MACE-MPA-0 (machine-learned potential) gives tetragonal SrMgS2 [#123] a volume of 23.5 Å3/atom.

DFT-LDA predicts that B3 HfN has a density of states within about 0.2 eV of the Fermi energy of 0.322 states/eV per atom and an average Fermi velocity of 7.348 10⁵ m/s.

MACE-MPA-0 (machine-learned potential) gives TaNb2CN2 [Immm] (+3% biaxial strain in the (001) plane) a volume of 11.4 Å3/atom.

DFT (PBE) predicts that tetragonal WReO6 [#123] (-1.5% equibiaxial strain in (110)) has an out-of-plane strain ε⊥ for the (110) orientation of 1.181 %.

Experimentally, Pb (Fm-3m) at ambient pressure has a plasma energy of 7.36 eV (Drude fit by eye to infrared optical constants). WC predicts that fcc Pb (pressurized to 3 GPa) has a density of states within about 0.2 eV of the Fermi energy of 0.471 states/eV per atom, an average Fermi velocity of 14.86 10⁵ m/s, a polarization-averaged intraband plasma energy of 9.936 eV and a directionally averaged resistivity–mean free path product of 7.590 10⁻¹⁶ Ω m².

DFT (PBEsol) predicts that ScAlO3 [R-3c] has an orientationally averaged effective hole mass (harmonic average) of 0.910 m₀.

When GaN (P63mc) is measured, the volume is 11.52 Å³/atom (diffraction). MACE-MPA-0 (machine-learned potential) gives rhombohedral GaN [#166] a volume of 12.5 Å3/atom.

MACE-MPA-0 (machine-learned potential) predicts that tetragonal MnFePt [#107] has an enthalpy of formation of -0.11 eV per atom.

MACE-MPA-0 (machine-learned potential) predicts that Ca2GeO4 [P-3m1] has a total energy with respect to the P21/c structure of 150.0 meV/atom.

PBE+D3 gives trigonal InAlCO [#156] (-1.2% equibiaxial strain in (0001)) (remark: doubtful: the average over energy may be far from the value at the Fermi level itself, and can even change the other way) a density of states within about 0.2 eV of the Fermi energy of 0.138 states/eV per atom.

SevenNet-0+D3(BJ) (machine-learned potential) predicts that BaSrCuO3 [Imm2] has a volume of 15.9 Å3/atom.

DFT (PBE) predicts that orthorhombic TaNbW2Mo2 [#38] has a density of states within about 0.2 eV of the Fermi energy of 0.484 states/eV per atom.